Simulation summary

* Cs7K5In2As6 (Pm, monoclinic): DFT (PBE) cell volume per atom 42.2 Å³/atom
* GeSi2O6 (C222): DFT (PBE) cell volume per atom 14.9 Å³/atom
* CuAg3Cl4 (P-43m): DFT (PBE) cell volume per atom 25.5 Å³/atom
* Al2AsSb (P3m1, trigonal): DFT (PBE) cell volume per atom 26.7 Å³/atom
* Ge4InBiSb2Te10 (Pm, monoclinic): MACE-MPA-0 (machine-learned potential) cell volume per atom 32.6 Å³/atom
* Au3PS3 (R3c): DFT (PBEsol) cell volume per atom 20.3 Å³/atom
* vacancy-ordered double perovskite Cs2SnCl6: DFT (r2SCAN) cell volume per atom 32.0 Å³/atom [expt.: volume = 30.77 Å³/atom (diffraction)]
* Sn3Si3Ge2 (P1, triclinic): SevenNet-0 (machine-learned potential) cell volume per atom 24.6 Å³/atom
* α-Ga2O3 (R-3c): PET-OMAD-S (machine-learned potential) cell volume per atom 9.7 Å³/atom [expt.: Ga2O3 (C2/m): volume = 10.44 Å³/atom (273 K, diffraction)]
* VBC (P-6m2, hexagonal): PET-OMat-S (machine-learned potential) cell volume per atom 7.7 Å³/atom
* PtBi2 (I4/mmm, tetragonal): MACE-MPA-0 (machine-learned potential) cell volume per atom 25.9 Å³/atom [expt.: PtBi2 (Pa-3): volume = 25.08 Å³/atom (diffraction)]
* MgZnTe2 (P-4m2, tetragonal): DFT (PBE) cell volume per atom 32.0 Å³/atom